Computed values

AMSET without the carriers' screening of phonons (r²SCAN's bands fitted to HSE06's, with spin-orbit coupling) gives MgIn2GeN4 (Pmn21) (temperature: 300, bands: hse06, carriers: holes, doping: 19) a mobility of holes at 300 K by AMSET of 28 cm²/(V s), a mobility of holes at 300 K by AMSET along the second-best axis of 23 cm²/(V s), a share of polar phonons in the pure crystal's scattering of holes at 300 K of 63 %, a rate at which polar phonons scatter holes in the pure crystal at 300 K of 23.7 per ps, a mobility with 10¹⁹ holes per cm³ at 300 K by AMSET of 13 cm²/(V s) and a conductivity with 10¹⁹ holes per cm³ at 300 K by AMSET of 22 S/cm.
Measurements on Cu2CdGeS4 (Pmn21) find a hole mobility of 15 cm²/(V s) (single crystal, 290 K, Hall mobility, Hall effect). AMSET without the carriers' screening of phonons (r²SCAN's bands fitted to HSE06's, with spin-orbit coupling) gives wurtzite-stannite Cu2CdGeS4 (Pmn21) a mobility of holes at 300 K by AMSET of 40 cm²/(V s), a peak power factor with holes at 300 K by AMSET of 9.1 μW/(cm K²), a Seebeck coefficient with 10¹⁹ holes per cm³ at 300 K by AMSET of 317 μV/K, a peak figure of merit with holes at 300 K for an assumed lattice of 0.18, a mobility of holes at 300 K by AMSET along the second-best axis of 26 cm²/(V s) and a rate at which polar phonons scatter holes in the pure crystal at 300 K of 43.3 per ps.
AMSET without the carriers' screening of phonons (r²SCAN's bands fitted to HSE06's, with spin-orbit coupling) predicts that Hg2GeSiP4 (I-4) has a mobility of holes at 300 K by AMSET of 194 cm²/(V s), a peak power factor with holes at 300 K by AMSET of 15.5 μW/(cm K²), a Seebeck coefficient with 10¹⁹ holes per cm³ at 300 K by AMSET of 214 μV/K, a peak figure of merit with holes at 300 K for an assumed lattice of 0.25, a mobility of holes at 300 K by AMSET along the second-best axis of 132 cm²/(V s) and a rate at which polar phonons scatter holes in the pure crystal at 300 K of 23.7 per ps.
AMSET in r²SCAN predicts that ilmenite-type LiNbO3 (R-3) (temperature: 300, carriers: holes, doping: 19) has a mobility of holes at 300 K by AMSET of 10 cm²/(V s), a Seebeck coefficient with 10¹⁹ holes per cm³ at 300 K by AMSET of 501 μV/K and a peak power factor with holes at 300 K by AMSET of 49.4 μW/(cm K²).